First-principles data

tetragonal ordered InCl0.75Br0.25 (#123), under 4.5 GPa | optB88-vdW | hole mass (harmonic mean over directions): 0.179 m_e
cubic Cu2O (#224) | DFT (LDA) | hole mass (harmonic mean over directions): 0.427 m_e [measured: hole mass 0.575 m_e (cuprite, time-resolved cyclotron resonance)]
TiBr2, sheet, -1.2% uniaxial strain along a shortest lattice vector | DFT-PBEsol | hole mass (harmonic mean over directions): 1.570 m_e | energy relative to the unstrained cell: 1.379 meV/atom | uniaxial stress, positive in tension: -0.984 N/m
rhombohedral PbTiBr6 (#146) | PBE+D3(BJ) | hole mass (harmonic mean over directions): 1.333 m_e | shear modulus (Hill average): 6.25 GPa | Young's modulus (Hill average): 16.14 GPa | elastic constant C11: 23.89 GPa | elastic constant C12: 12.82 GPa
high-temperature tetragonal NbPO5, [001], [100] shear strain component = +6.75% | DFT-PBE | hole mass (harmonic mean over directions): 2.198 m_e | energy relative to the unstrained cell: 6.357 meV/atom | shear stress: 2.376 GPa
trigonal SrMg2P2 (#164) | DFT-PBEsol | hole mass (harmonic mean over directions): 0.332 m_e
orthorhombic Na4SeSO8 (#22) | DFT-PBEsol (remark: doubtful) | hole mass (harmonic mean over directions): 5.090 m_e
SnWO5 (Pm), -0.5% biaxial strain in the (001) plane | DFT-PBEsol (remark: doubtful) | hole mass (harmonic mean over directions): 2.086 m_e